Calculated properties

Within HSE06, hexagonal Pu$_2$Ir$_3$Rh$_3$B$_4$ in P6/mmm, #191 (1/1 superlattice) is found to have a calculated bandgap of 0.00 eV.
Within HSE03, tetragonal MoPt$_2$ in I4/mmm, #139 is found to have a calculated bandgap of 0.00 eV.
Within HSE06, tetragonal MnPtNi$_6$ in P4/mmm, #123 (2/2 superlattice) is found to have a calculated bandgap of 0.00 eV.
Within HSE06, Mg3Cd3Se2Te4 in Cm is found to have a calculated bandgap of 2.06 eV.
wolframite-type MgMoO4 in P2/c was studied in HSE06, where its calculated bandgap equals 3.92 eV. When MgMoO4 (C2/m) is measured, the band gap is 4.97 eV (single crystal, optical absorption edge).
Within HISS, WPtRhCo in Pma2 (2 + 2 superlattice) is found to have a calculated bandgap of 0.00 eV.
Ti2C in P-3m1 was studied in PBEsol+DMFT, where its calculated bandgap equals 0.00 eV.
Within PBEsol, MgZnSe2 in Cmmm (1 + 1 superlattice) is found to have a calculated bandgap of 1.77 eV.
Within HSE12s, tetragonal NiPdAl in P4/mbm, #127 (1/1 superlattice) is found to have a calculated bandgap of 0.00 eV.
rhombohedral NaLiPbGeCl$_6$ in R3, #146 was studied in HSE06, where its calculated bandgap equals 4.75 eV.
Ba2CPNBr2 in Cm was studied in evGW0@r2SCAN, where its calculated bandgap equals 4.72 eV.
Within HSE06, triclinic Ag$_2$SnAsSe$_4$ in P1, #1 is found to have a calculated bandgap of 0.00 eV.
tetragonal AgIn$_3$Sb$_2$Se$_2$ in P$\bar{4}$m2, #115 was studied in r2SCAN, where its calculated bandgap equals 0.00 eV.
Within HSE06, tetragonal Mo$_4$IrRhCo$_2$ in P4/nmm, #129 (2/2 superlattice) is found to have a calculated bandgap of 0.00 eV.
orthorhombic ordered AlSe$_{0.5}$S$_{0.5}$ in Cmmm, #65 (3/3 superlattice) was studied in r2SCAN, where its calculated bandgap equals 0.64 eV.
Sc2Ti2GaGe in P4mm (1 + 1 superlattice) was studied in optPBE-vdW, where its calculated bandgap equals 0.00 eV.
tetragonal ordered ZnS$_{0.5}$Te$_{0.5}$ in I$\bar{4}$2d, #122 was studied in GLLB-SC, where its calculated bandgap equals 2.34 eV. In experiments on ZnS0.5Te0.5 (alloy), the band gap is 2.36 eV.
Zr2TeSe in Pmc21 (1 + 1 superlattice) was studied in HSE06, where its calculated bandgap equals 0.00 eV.
Within HSE06+D3(BJ), Zr2Sn2S5Se2Te in P3m1 (2 + 2 superlattice) is found to have a calculated bandgap of 0.00 eV.
KGdS2 in R-3m was studied in HSE06 (remark: doubtful: the k-points may have missed a band edge, or a crossing of bands), where its calculated bandgap equals 3.05 eV. In the lab, KGdS2 (R-3m) shows a band gap of 3.76 eV (doped, band edge in photoluminescence excitation).
Within r2SCAN, monoclinic ordered HfTiTe$_{1.5}$Se$_{1.5}$ in Pm, #6 (1/1 superlattice) is found to have a calculated bandgap of 0.00 eV.
Within HSEsol, a freestanding sheet of ordered GeSe$_{0.5}$Te$_{0.5}$ is found to have a calculated bandgap of 1.00 eV.
Within CAM-B3LYP, triclinic ordered CuIn$_{0.5}$Al$_{0.5}$STe in P1, #1 is found to have a calculated bandgap of 4.18 eV.
Within HSE06, monoclinic Fe$_3$CuBi$_4$Te$_4$ in Pm, #6 (remark: not the ground state) is found to have a calculated bandgap of 0.00 eV.
orthorhombic BaPt$_2$Ag$_2$Au in Cccm, #66 was studied in HSE06, where its calculated bandgap equals 0.00 eV.
CoPdNi2 in R-3m was studied in HSE06 (remark: doubtful: the cell isn't fully relaxed), where its calculated bandgap equals 0.00 eV.
Within BLYP, tetragonal MoIr$_2$Ga in P4/mmm, #123 is found to have a calculated bandgap of 0.00 eV.
Within HSE06, monoclinic ordered Zr$_2$Te$_{0.25}$Se$_{0.5}$S$_{0.25}$ in Cm, #8 (1/1 superlattice) is found to have a calculated bandgap of 0.00 eV.
Within r2SCAN+SOC, In4SeS in Amm2 is found to have a calculated bandgap of 0.00 eV.
Within r2SCAN, TaTi in Pmma (2 + 2 superlattice) is found to have a calculated bandgap of 0.00 eV.
Within HSEsol, Cu3Au-type TiPt$_3$ is found to have a calculated bandgap of 0.00 eV.
Within r2SCAN+rVV10, tetragonal zircon BiVO$_4$ is found to have a calculated bandgap of 2.95 eV.